Crystal & Symmetry & Case & Theory & Remark & Volume [Å³ per atom] & experiment \\
\hline
Rh2Sb & Fm-3m & - & r2SCAN+D3(BJ)-ATM & - & 17.8 & Rh2Sb (Pnma): volume 15.89 Å³/atom (diffraction) \\
FePtNi2N & No. 123 & - & hybrid DFT (HSE06) & not the ground state; doubtful & 11.5 & - \\
YTlGeI6 & P312 & - & MS-PBEl & - & 46.3 & - \\
Hg3SeTe2 & No. 156 & - & DFT (PBEsol) & - & 32.6 & - \\
Mg4HgSTe4 & R3m & - & hybrid DFT (HSE06) & - & 31.7 & - \\
AuCu & No. 221 & - & MACE-MPA-0 (machine-learned potential) & - & 15.1 & AuCu (P4/mmm): volume 14.39 Å³/atom (diffraction) \\
Cs2HfCl2I4 & No. 12 & - & DFT (PBEsol) & - & 38.8 & - \\
NaErO2 & No. 141 & - & LDA+U & - & 12.6 & NaErO2 (C2/c): volume 13.45 Å³/atom (diffraction) \\
ordered Sn0.2Si0.4Ge0.4 & No. 8 & P = 1 GPa & rev-vdW-DF2 & - & 24.3 & - \\
Cs5CuO2Te & P4/mmm & at 1 GPa & r2SCAN+D3(BJ)-ATM & - & 35.6 & - \\
Ti2Pt2GeSn & No. 160 & - & PET-MAD-S 1.6 (machine-learned potential) & - & 18.7 & - \\
CsK3Pb4O6 & No. 146 & - & r2SCAN+rVV10 & - & 22.3 & - \\
Ca3MgO & Pm-3m & - & DFT (PBEsol) & - & 23.8 & - \\
BiSb3Se2Te4 & No. 6 & - & HSE06+D3(BJ) & - & 29.2 & - \\
ordered Mg0.75Zn0.25O & No. 221 & P = 10 GPa & rigid-ion Morse (force field) & - & 8.9 & - \\
MgO (magnesium monoxide) & No. 225 & - & DFT-LDA & - & 9.0 & volume 9.35 Å³/atom (300 K, diffraction) \\